{"formula": "Al₂MgCaLi₂N₄", "sg": "P1, #1", "xc": "DFT (r2SCAN)", "electronic permittivity by r2SCAN": 4.64}
{"formula": "δ′-Ti₂N", "xc": "DFT (r2SCAN)", "formation energy [eV per atom]": -1.44, "experimental value": "Ti2N (P42/mnm): formation enthalpy = -397.4 kJ/mol (handbook value quoted as experimental)"}